Simulation summary

rev-vdW-DF2 run on bare monoclinic HfO2(-111), ordered monolayer of the carboxylic acid C3H6O2 (R-COOH → RCOO* + H*, R = ethyl, H* on a surface anion), 4.58 molecules per nm², 2 per cell (remark: this kind of calculation missed its lab check; such changes were mostly too negative) finished: Φ_coated − Φ_uncoated (step in E_vac at zero band bending) = -1.54 eV
ωB97M-V/SMD//B3LYP-D4 with no outer waters run on water-solvated H2SO3, singlet, protonated at O ×2; ligand, in any protonation state: sulfite finished: highest occupied molecular orbital (HOMO) energy = -10.866 eV, orbital energy of the possibly diffuse LUMO = 1.041 eV, continuum solvation free energy ΔG_solv = -49.6 kJ/mol, molecular electric dipole moment = 3.36 D
r²SCAN+rVV10 run on rock salt Al0.67Sc0.33N with Lu on 8.33% of the cation sites, stress-free, one quasi-random Al28Sc16Lu4N48 cell (remark: not checked against measurements) finished: unit-cell parameter a = 4.281 Å
rev-vdW-DF2//r²SCAN+rVV10 run on TiN(111), with a full layer of O in the places of the next N, and H on one O in three, etch step *Ti + *OH + HCl(g) → *Ti-Cl + H2O(g) (HCl turning OH into H2O), periodic surface cell, 0.93 nm² in area (remark: not checked against measurements; a better way to the gas may need less; a surface atom is also pulled from its site) finished: energy of the desorbed gaseous product relative to its adsorbed state = 0.83 eV
one-shot HSE06 on r²SCAN+rVV10 orbitals and geometries run on t-ZrO2 (101) slab in vacuum (P42/nmc, 3 cation layers), pristine surface, indexed using lattice parameters 3.6, 3.6 and 5.2 Å (remark: this method missed its lab check; the k-mesh can miss a band edge) finished: IE from the bulk valence band edge (two-face mean) = 8.31 eV
r²SCAN on HSE06 geometries run on ZrHfO4 (Pc), (V_{O}–V_{O}) defect complex, polar orthorhombic phase, Hf and Zr in alternate (001) planes, charge -1, spin 1/2, on the O site with 2 Hf and 2 Zr at a mean 2.19 Å and the O site with 2 Hf and 2 Zr at a mean 2.19 Å, about C1 symmetry, nucleus: Zr with 6 O at 2.09 to 2.33 Å, 3.44 Å from the atom with the most spin (remark: hardly checked against measurements for such a metal; this charge is never the stable one; much of the isotropic part may be the PAW potential's error; the isotropic part is numerically unsure by about 3 MHz; the orbital term is left out, and may be large; the isotropic part lacks core polarization; in a test radical the isotropic part was over 25% off the all-electron value) finished: isotropic component of the ⁹¹Zr hyperfine tensor = 14.1 MHz
HSE06-D3//r²SCAN+rVV10 run on NF3/H:4H-SiC(0001), with each top-layer Si bonded to a single H, intact molecule, surface coverage 1.02 nm^-2 (remark: not checked against measurements) finished: adsorption energy, defined as E(adsorbate/surface) − E(surface) − E(free adsorbate) = -0.11 eV
PBEsol run on monoclinic (P21/c) Hf0.5Zr0.5O2 with Ba on 6.25% of the cation sites and compensating vacancies on 3.12% of the O sites, stress-free, one quasi-random Hf15Zr15Ba2O62 cell (remark: not checked against measurements) finished: relative energy with respect to the ferroelectric Pca2_1 phase = -27.3 meV per formula unit
r2SCAN run on PdLi2 (P6/mmm) (remark: the lattice has imaginary phonons at 295 K in one or more functionals) finished: a-axis lattice constant = 4.226 Å, c = 2.681 Å [expt.: a = 4.231, c = 2.733 Å (powder X-ray diffraction)]
r²SCAN-D4//ωB97X-D3(BJ) run on gas-phase ion-pair formation e⁻ + GaMe3(NCMe) → GaMe2(NCMe)⁺ + CH3⁻ + e⁻, NCMe: acetonitrile (remark: not checked against measurements) finished: thermochemical onset at 0 K = 7.89 eV
HSE06 on r²SCAN geometries run on non-crystalline Ga-Zn oxide of metal composition Ga:Zn = 1:5, Zn atom (neighbours O at 1.92, 1.97 and 2.00 Å; nearest metal Zn at 2.91 Å; 2.0 Å from the defect) at an O vacancy (charge +1; the missing O was bonded to 4 Zn; nearest metals Zn at 1.5 Å, Zn at 2.0 Å, Zn at 2.0 Å, Zn at 2.9 Å and Zn at 3.5 Å) (remark: not checked against measurements; a learned potential made the glass; the isotropic part lacks core polarization; this form is never the stable one in HSE06) finished: ⁶⁷Zn isotropic hf coupling = 170 MHz, principal ⁶⁷Zn hyperfine coupling constant of smallest magnitude = 160 MHz, intermediate-magnitude principal value of the ⁶⁷Zn hyperfine tensor = 162 MHz, largest-magnitude principal value of the ⁶⁷Zn hyperfine tensor = 188 MHz
r²SCAN+rVV10//PBE0-D3(BJ) run on the gas-phase reaction Al(C2H5)2I → AlH(C2H5)I + C2H4 (remark: the same calculation in ωB97M-V missed its lab check on main-group barriers; the saddle lies below the separated products) finished: activation enthalpy at 298 K (one step) = 119.1 kJ/mol
rev-vdW-DF2 run on reaction Ti(CH3NCH2)(N(CH3)2)3* → Ti(N(CH3)2)3* + CH3NCH2* on Si-terminated TiSi(210) (axes b < c < a) (remark: this method puts whole depositions too far uphill) finished: ΔEr (each adsorbed species calculated separately) = -0.83 eV
r²SCAN + Boltzmann transport with a constant relaxation time run on NiHf4P (P4/mcc), r2SCAN lattice parameters and atomic positions (remark: this method missed its lab check on Hall coefficients for a constant mean free path; a component's sign depends on the scattering that is assumed) finished: initial slope dρ_H/dB of the ordinary Hall resistivity for B ∥ a at 295 K (negative if electron-like) = 0.900 ×10⁻¹⁰ m³/C, initial slope dρ_H/dB of the ordinary Hall resistivity at 295 K for B ∥ c (negative if electron-like) = -3.97 ×10⁻¹⁰ m³/C, directionally averaged low-field Hall coefficient R0 at T = 295 K = -0.725 ×10⁻¹⁰ m³/C
scalar-relativistic ωB97M-V run on neutral N atom interacting with a neutral Lu atom in vacuum, lowest potential curve found, separated-atom asymptote set to zero (remark: not checked against measurements) finished: potential energy of interaction with the atoms 0.5 Å apart = 742.4 eV, potential energy of interaction with the atoms 0.6 Å apart = 409.5 eV, potential energy of interaction with the atoms 0.7 Å apart = 230.1 eV, potential energy of interaction with the atoms 0.8 Å apart = 129.2 eV, potential energy of interaction with the atoms 0.9 Å apart = 72.59 eV, potential energy of interaction with the atoms 1 Å apart = 40.73 eV
HSE06 on r²SCAN geometries run on non-crystalline In-Zn oxide of metal composition In:Zn = 1:3, O atom (neighbours Zn at 1.90 Å (which has 3 O), Zn at 1.93 Å (4 O), Zn at 2.01 Å (4 O), In at 2.16 Å (6 O); 3.43 Å from the defect) at an O vacancy (charge +1; the missing O was bonded to 1 In and 3 Zn; nearest metals Zn at 2.0 Å, Zn at 2.2 Å, In at 2.4 Å, Zn at 2.8 Å and Zn at 3.4 Å) (remark: not checked against measurements; a learned potential made the glass; it may ionize in a larger cell; this form is never the stable one in HSE06) finished: isotropic component of the ¹⁷O hyperfine tensor = -49.2 MHz, ¹⁷O hyperfine tensor eigenvalue closest to zero = -39.8 MHz, intermediate-magnitude principal component of the oxygen-17 hyperfine interaction = -40.1 MHz, principal ¹⁷O hyperfine coupling constant of largest magnitude = -67.6 MHz
optB88-vdW//rev-vdW-DF2 run on SiCl3N(CH3)2 on Si-terminated C54-TiSi2(111) (remark: the same calculation in rev-vdW-DF2 missed its lab check on binding energies) finished: ΔG_ads (harmonic approximation, 200 °C, 10 Pa) = 0.57 eV, ΔG_ads (harmonic approximation, 300 °C, 10 Pa) = 0.84 eV, ΔG_ads (harmonic approximation, 400 °C, 10 Pa) = 1.10 eV
ωB97M-V//ωB97X-D3(BJ) run on gaseous RuClBr3, name: tribromochlororuthenium finished: relative electronic energy of the triplet (singlet = 0) = 0.29 eV, electronic energy of the S = 2 state with respect to the S = 0 state = 0.33 eV
B2GP-PLYP-D3(BJ)//ωB97X-D3(BJ) run on gas-phase dissociative ionization e⁻ + Hf(vinyl)Cl3 → Hf(vinyl)Cl2 + Cl⁺ + 2 e⁻ (remark: not checked against measurements) finished: thermochemical onset at 0 K = 18.20 eV
HSE06-D3(BJ)//r²SCAN+rVV10 with a CCSD(T) cluster correction run on α-quartz SiO2(0001) with 9.7 geminal silanols per nm², etch step (*O)2SiCl2 + Cl2(g) → (*O)SiCl3 + *OCl (Cl2 breaking the Si-O back bond), 1.44 nm² cell (remark: not checked against measurements) finished: adsorption energy of the pre-reaction complex (negative if exothermic) = -0.24 eV, E(product) − E(separated reactants) = 2.47 eV
HSE06 run on self-trapped holes (a peroxide at charge +2) in amorphous InGaZnO4, on atoms within a few Å of an O site at the top of the valence band, originally bonded to Ga at 1.87 Å, Zn at 1.94 Å, Zn at 2.07 Å (remark: a learned potential made the glass; not checked against measurements, and a related check on crystals missed; a single hole may be bound too weakly; one site in one model) finished: defect correlation energy U_eff = -1.16 eV
B3LYP-D4/C-PCM run on first transition state for H3PO4-assisted hydrolysis of the Si–O bond in Si(OH)2F-OSiH3 (SiO2 cluster model) in aqueous solution, 3 further explicit waters, etchant at 1 mol/L, associative path; at this point: Si-O forms finished: silicon–oxygen separation along the bond to the leaving group = 1.618 Å, imaginary-mode frequency νi (magnitude) = 164 cm⁻¹, forming Si–O bond distance = 2.279 Å, ∠(incoming group···central atom–leaving group) = 83 degrees
HISS run on Si dangling bond with two Ge back bonds and one Si back bond near the interface between a HfO2/SiO2 stack and Si0.75Ge0.25(001) strained to the Si lattice constant, 0.6 Å into the Si0.75Ge0.25 from interface 4, the lower (001) face of Si0.75Ge0.25 against SiO2, total charge 0, reaction: Si• + H2 → Si-H + H (remark: one path at one site in one model; the released atom ends up bonded, not free; an end point may not be fully relaxed; the same calculation in HSE06 missed its lab check) finished: ΔEIS vs. DB⁰ + H2(g) = 0.29 eV, ΔE_rxn (separated reactants → separated products) = 1.13 eV
transition-state theory on r²SCAN+rVV10 run on clean (110) facet of W, reaction HfCl4 → HfCl3* + Cl* at a full inhibitor layer of trimethoxy(phenyl)silane (bound by SiPh(OMe)3 → SiC9H13O3* + ½ H2; 1.3 per nm²), supercell area 1.48 nm², p_gas = 10 Pa (remark: not checked against measurements; with estimated vibrations) finished: Arrhenius activation energy referenced to the adsorbed state at 250 °C = 0.46 eV, log10 of the frequency factor for reaction of the adsorbed molecule in s⁻¹ at 250 °C = 13.1, log10 of the rate constant from the adsorbed state in s⁻¹ at 250 °C = 8.7, log10(k_−1/s⁻¹) for the reverse step at 250 °C = -0.1, log10 of the reactive uptake coefficient at 250 °C = 0.0
scalar-relativistic r²SCAN run on neutral P atom interacting with a neutral Rb atom in vacuum, lowest electronic state found, unrestricted calculation finished: expectation value of the S² operator with the atoms 1.8 Å apart = 0.00, expectation value of the S² operator with the atoms 2 Å apart = 0.00, expectation value of the S² operator with the atoms 2.2 Å apart = 2.01, expectation value of the S² operator with the atoms 2.4 Å apart = 2.01, expectation value of the S² operator with the atoms 2.6 Å apart = 2.01
ωB97M-V//ωB97X-D3(BJ) run on gaseous HfCl3(OEt), name: trichloro(ethoxo)hafnium finished: O 2p character of the vertically ionized orbital = 49 %, Cl 3p character of the vertically ionized orbital = 24 %, H 1s character of the vertically ionized orbital = 15 %, C 2p character of the vertically ionized orbital = 9 %, √⟨r²⟩ of the orbital emptied upon vertical ionization = 2.1 Å
r²SCAN with HSE06 band edges run on B3 AlP, Co_{Al} center (remark: less sure for a partly filled d or f shell; this method missed its lab check) finished: transition level ε(+1/0) measured from the VBM = 0.41 eV, transition level ε(+1/0) measured down from the CBM = 1.88 eV, transition level ε(0/−1) measured from the VBM = 0.86 eV, transition level ε(0/−1) measured down from the CBM = 1.42 eV
RPBE on rescaled r²SCAN geometries run on AlNi (Pm-3m), freestanding 1.29-nm-thick (100)-oriented thin film, 9 atomic layers, Al-terminated on both sides, T = 300 K, transport along [011] (remark: not checked against measurements) finished: ballistic conductance per unit width = 16.3 G₀/nm, ballistic conductance per unit area = 0.963 ×10¹⁵ S/m², per-area ballistic conductance ratio (G/A)/(G/A)_bulk = 0.966, fraction of bulk conductivity at the same constant scattering time = 0.947
r²SCAN+rVV10 run on BN(1L)/Ga2Se3(1L) stack (polar Ga2Se3, α-In2Se3 prototype), √7×√7 on √3×√3 cells, rotated by 11°, the polar layer strained to fit, the polar layer's dipole towards BN, which lies on its fourfold side (remark: not checked against measurements) finished: valence band maximum relative to the vacuum above (at 0.50 of the way from Γ to K in the supercell's folded zone) = -5.076 eV, layer 1 character of the valence-band maximum (bottom layer = 1) = 100 %, layer 2 character of the valence-band maximum (bottom layer = 1) = 0.00 %, lowest conduction band energy (at Γ of the folded supercell zone) minus the top vacuum energy = -3.703 eV, layer-resolved CBM weight (layer 1, numbered bottom to top) = 99 %, layer-resolved CBM weight (layer 2, numbered bottom to top) = 1 %
r2SCAN run on CsCl-structure IrAl(110) / 7-plane Ta-terminated rock-salt TaN(111) / CsCl-structure IrAl(110), stack listed bottom to top, 8:12:8 surface unit cells, maximum strain 3.2%, twist between close-packed rows of successive crystals 7° then 7° (remark: an idealized interface; a layer is distorted or partly rebuilt) finished: interplanar spacing across the interface between TaN and the upper IrAl = 2.36 Å, shortest N-Al distance across the top TaN/IrAl interface = 3.61 Å, shortest N-Ir distance across the top TaN/IrAl interface = 3.67 Å, shortest Ta-Al distance across the top TaN/IrAl interface = 2.59 Å, shortest Ta-Ir distance across the top TaN/IrAl interface = 2.64 Å
r²SCAN+rVV10 run on bare Cu(111), reaction AlEt3 → AlEt2* + Et* (AlEt3 = triethylaluminium), 0.88 nm² cell (remark: not checked against measurements) finished: ΔE, separated reactants → adsorbed products = -1.42 eV
ωB97M-V//ωB97X-D3(BJ) run on gaseous C5F9 (SMILES F[C]1C(F)(F)C(F)(F)C(F)(F)C1(F)F) (remark: not checked against measurements) finished: adiabatic IE = 10.03 eV